Computed values

When monoclinic Pt4GeSi3 (Pm) is calculated with DFT (PBEsol), the lowest optical phonon at the zone centre (negative if imaginary) is 19.35 cm⁻¹. We ran DFT (PBEsol) on L12 LaPb3 (Pm-3m) (+1% isotropic strain within the (001) plane) and found that its density of states within about 0.2 eV of the Fermi level is 0.661 states/eV per atom, its energy relative to the unstrained cell is 1.096 meV/atom and its mean in-plane stress, positive in tension is 0.593 GPa. When RuFeTe2Se2 (P2/m) (+0.5% biaxial strain in the (100) plane) is calculated with PET-OMat-S (machine-learned potential), the lowest optical phonon at the zone centre (negative if imaginary) is 113.3 cm⁻¹. We ran DFT (PBE) on cubic BaZrO3 (under 3 GPa pressure) (remark: doubtful) and found that its hole mass (harmonic mean over directions) is 1.196 m_e. When L10 NiFe (P4/mmm) (+1% uniaxial strain along [001]) is calculated with DFT-LDA, the net moment is 1.44 μB/atom. Experimentally, unstrained Fe0.5Ni0.5 (alloy, Fm-3m) has a saturation moment per atom of 1.65 μB (magnetisation). When monoclinic Mg10TlAl (C2) is calculated with PET-MAD-S 1.6 (machine-learned potential), the shear modulus (Hill average) is 19.19 GPa, the Young's modulus (Hill average) is 49.60 GPa, the Poisson's ratio (Hill average) is 0.293, the longitudinal speed of sound in a polycrystal is 4.693 km/s, the transverse speed of sound in a polycrystal is 2.541 km/s and the elastic Debye temperature is 300.9 K. We ran DFT-LDA on CoCuAl2 (P4/mmm) (+3% uniaxial strain along [001]) and found that its density of states within about 0.2 eV of the Fermi level is 0.496 states/eV per atom, its mean Fermi velocity is 4.380 10⁵ m/s, its largest spin moment on one atom is 0.000 μB, its energy relative to the unstrained cell is 2.534 meV/atom and its uniaxial stress, positive in tension is 2.594 GPa. When orthorhombic YAgSTe (Pmm2) (+2% isotropic strain within the (001) plane) is calculated with DFT-LDA, the energy relative to the unstrained cell is 5.992 meV/atom and the mean in-plane stress, positive in tension is 1.990 GPa. When Mg3Se2S (Cmc21) is calculated with HSE06@PBE, the computed band gap is 3.80 eV. When trigonal Ga3P2Sb (P3m1) is calculated with DFT (PBE), the lattice constant a is 4.059 Å, the lattice constant c is 9.972 Å, the density is 4.586 g/cm³ and the mean distance to the nearest neighbour is 2.426 Å. When trigonal Li2F (P-3m1) ([11-20] axis strained uniaxially by -1.6%) is calculated with DFT (PBE), the energy relative to the unstrained cell is 0.654 meV/atom and the uniaxial stress, positive in tension is -1.119 GPa. We ran MACE-MPA-0 (machine-learned potential) on tetragonal NiCu2Be (P4/mmm) (remark: without LO-TO splitting) and found that its top optical phonon is 335 cm-1. When InGaP2 (Pmn21) is calculated with PET-OMat-S (machine-learned potential), the volume is 23.5 Å³/atom. We ran DFT (PBE) on rhombohedral TlIn (R-3m) and found that its density of states within about 0.4 eV of the Fermi level is 0.538 states/eV per atom. When tetragonal KLaZr2O6 (P4/mmm) is calculated with DFT-LDA, the computed smallest direct gap is 3.166 eV. When rhombohedral Co2Pd2Mn (R3m) is calculated with DFT (PBEsol), the volume is 12.8 Å³/atom.